Simulation summary

ordered YIn₀.₅Ga₀.₅O₃ (P6̄m2, no. 187), uniaxially strained by -2% along [11̄00] by PBEsol → atomic volume 13 Å^3/atom
thallium strontium lead iodide Tl₂SrPbI₆ (C2/m, no. 12), -1.5% (001) biaxial strain by PBEsol → atomic volume 40 Å^3/atom
HfSi3O8 (Cmmm) by PBEsol (remark: without LO-TO splitting) → highest phonon wavenumber at q = 0 (without LO–TO splitting) 912 cm-1
lanthanum yttrium oxide LaYO₃ (R3̄c, no. 167) by PBEsol → atomic volume 15 Å^3/atom
Cr-Fe-Pt-Ni compound CrFePt₃Ni₃ (P4̄m2, no. 115) by PBE → mass density 13.69 g cm⁻³, mean nearest-neighbor separation 2.602 Å, lattice parameter a 3.742 Å, c-axis length 7.529 Å, average Cr-site bond length (12 nearest neighbors) 2.696 Å
fcc Cr by PBEsol → atomic volume 11 Å^3/atom [expt.: volume 12.46 Å³/atom (diffraction)]
In2TeS (Fmmm) by PET-MAD-S 1.6 (machine-learned potential) → atomic volume 30 Å^3/atom
willemite-II Si₃N₄ by non-SCC DFTB (tight binding) → atomic volume 10 Å^3/atom [expt.: Si3N4 (P63/m): volume 10.39 Å³/atom (200 K, diffraction)]
Au-Pb compound AuPb₄ (Ccce, no. 68) by MACE-MPA-0 (machine-learned potential) (remark: without LO-TO splitting) → highest phonon wavenumber at q = 0 (without LO–TO splitting) 95 cm-1
BaMn4O6 (P-4m2) by PBE+U → maximum local spin moment 4.210 μ_B
aluminum oxide AlO (F4̄3m, no. 216) by r²SCAN+rVV10 → electronic density of states near the Fermi level (within about 0.4 eV) 0.353 states/eV per atom
ordered Cd₀.₂₅Mg₀.₇₅S₀.₅Se₀.₅ (Cmm2, no. 35), -0.75% (001) biaxial strain by PBE → atomic volume 26 Å^3/atom
cobalt nickel silicide Co₃Ni₂Si₁₀ (C2/m, no. 12) by MACE-MPA-0 (machine-learned potential) (remark: without LO-TO splitting) → highest phonon wavenumber at q = 0 (without LO–TO splitting) 362 cm-1
mercury magnesium telluride HgMg₂Te₃ (P3m1, no. 156) by PBEsol → theoretical bandgap 0.5 eV
GeSi9 (R3m) by MACE-MPA-0 (machine-learned potential) → atomic volume 21 Å^3/atom
molybdenum platinum sulfide MoPtS₄, two-dimensional (2D) nanosheet by PBE → workfunction 5.2 eV